Calculated properties

compound	space group	case	method	remark	result	measured
WTa5Al2	P-4m2	-	RPA@r²SCAN	-	E_form -0.09 eV per atom	-
tetragonal TaRh	P4/mmm	-	DFT-PBEsol	-	elastic Debye temperature θD 333.8 K	-
monoclinic Ga2Si2S5O	Cm	-	r²SCAN+D3(BJ)-ATM	-	calculated minimum vertical band gap 1.625 eV	-
orthorhombic bismuth orthoniobate (BiNbO4)	Cmc21	ε_biax = +1.5% in the (001) plane, all other strains zero	DFT-PBEsol	-	hole eff. mass (directional harmonic avg.) 1.400 m₀; strain energy 4.402 meV/atom; mean in-plane stress (negative in compression) 3.813 GPa	-
tetragonal Ca2ScAg4Ge3	P-4m2	-	DFT-PBEsol	-	electronic density of states near the Fermi level (within about 0.2 eV) 0.420 states/eV per atom; Hill shear modulus 26.69 GPa; E_VRH 71.40 GPa; c11 93.29 GPa; c12 62.96 GPa; c13 57.71 GPa	-
trigonal PtAlNi	P3m1	-	r²SCAN+rVV10	-	electronic density of states near the Fermi level (within about 0.2 eV) 0.718 states/eV per atom	-
K2UF6	P-62m	-	hybrid DFT (HSE06)	-	volume per atom 15.6 Å³ per atom	volume 15.49 Å³/atom (diffraction)
rhombohedral BiY2FeO6	R3	-	r²SCAN+rVV10	not the ground state	calculated band gap Eg 1.34 eV	-
orthorhombic Eu2MgZnAl6	C222	(100) plane strained biaxially by +3%	DFT-PBEsol	-	volume per atom 21.7 Å³ per atom	-
Ba3BiAs4	Immm	+1.5% uniaxial strain along [001]	DFT (r2SCAN)	-	strain energy 1.015 meV/atom; tension-positive uniaxial stress 0.698 GPa	-
trigonal TaMo3S7Te	P3m1	-	optB88-vdW	-	electronic density of states near the Fermi level (within about 0.4 eV) 0.227 states/eV per atom	-
CdSc2Zr	P4/mmm	+0.75% biaxial strain in the (001) plane	DFT-PBEsol	-	electronic density of states near the Fermi level (within about 0.2 eV) 1.040 states/eV per atom; mean Fermi speed 2.338 10⁵ m/s; strain energy 0.380 meV/atom; mean in-plane stress (negative in compression) 0.574 GPa	-
Al2TeS	P4/mmm	-	PET-OMat-S (machine-learned potential)	without LO-TO splitting	top zone-centre optical mode 280 cm^-1	-
orthorhombic BaSrHgP2	Cmc21	-	SevenNet-l3i5 (machine-learned potential)	-	volume per atom 29.1 Å³ per atom	-
monoclinic Ga3AlSb4	Cm	-	LAK	-	hole eff. mass (directional harmonic avg.) 0.080 m₀	-
hexagonal SrCd3Al2	P6/mmm	-	hybrid DFT (HSE06)	-	electronic density of states near the Fermi level (within about 0.2 eV) 0.280 states/eV per atom; Hill shear modulus 24.62 GPa; E_VRH 62.69 GPa; c11 78.59 GPa; c12 28.02 GPa; c13 24.77 GPa	-
monoclinic La2Pd4Pt2In	C2/m	-	DFT (r2SCAN)	-	calculated band gap Eg 0.00 eV	-
tetragonal MgCd2ZnTe4	P-42m	-	GAM	-	lowest zone-center optical phonon frequency (negative if imaginary) 37.81 cm^-1	-
tetragonal ZrPt2Sn	P42/mmc	-	SevenNet-0 (machine-learned potential)	doubtful: it relaxed to a cell whose proportions differ from the given one's by over 8%	c44 16.82 GPa; Poisson's ratio from the Hill-averaged bulk and shear moduli 0.437; polycrystalline longitudinal sound velocity 3.450 km s⁻¹; isotropic aggregate VS 1.155 km s⁻¹; elastic Debye temperature θD 146.7 K	-
orthorhombic Cd3Zn2Se4Te	Imm2	-	DFT (LDA)	-	E_form -0.52 eV per atom	-
orthorhombic Ru3Si2B2	Cmmm	-	DFT-PBEsol	-	lowest zone-center optical phonon frequency (negative if imaginary) -92.71 cm^-1	-
trigonal sulphur (S)	P3221	-	DFT-PBEsol	-	volume per atom 24.8 Å³ per atom	S (Fddd): volume 25.76 Å³/atom (298 K, diffraction)
hexagonal LiSr2AgP2	P-6m2	-	DFT-PBEsol	-	average electron effective mass 0.40 m₀	-
B1 strontia	-	(110) plane strained biaxially by +2%	SCAN	-	calculated minimum vertical band gap 3.874 eV	unstrained SrO (NaCl structure, Fm-3m): smallest direct gap 5.79 eV (2 K, at X)
tetragonal Nb5Cu3	P4/mmm	with the lattice vectors of Zr5Cu3	DFT-PBEsol	-	electronic density of states near the Fermi level (within about 0.2 eV) 1.369 states/eV per atom	-
PtS2	R-3m	at 6 GPa	DD-r²SCANH	-	calculated band gap Eg 1.40 eV	PtS2 (P-3m1) at ambient pressure: band gap 0.95 eV
Ca2NiN2	C2/m	-	MS0	doubtful: it includes the strain energy of another functional's geometry	E_form -0.57 eV per atom	-
tetragonal MnCoPd2Fe8	I4mm	-	MACE-MPA-0 (machine-learned potential)	without LO-TO splitting	top zone-centre optical mode 241 cm^-1	-
tetragonal CrAl	I41/amd	-	DFT-PBEsol	-	electronic density of states near the Fermi level (within about 0.2 eV) 1.288 states/eV per atom; spin polarization P close to the Fermi level 56.62 %; maximum site-projected spin moment 1.077 Bohr magnetons	-
cubic CoNi3Se4	P-43m	(110) plane strained biaxially by -0.5%	DFT (LDA)	-	total magnetic moment per atom 0.14 μB per atom	-
rhombohedral Na4CdAs2	R-3m	-	DFT (r2SCAN)	-	E_form -0.52 eV per atom	-
Al2TeSe	P-6m2	-	r²SCAN+D3(BJ)	-	average electron effective mass 0.55 m₀	-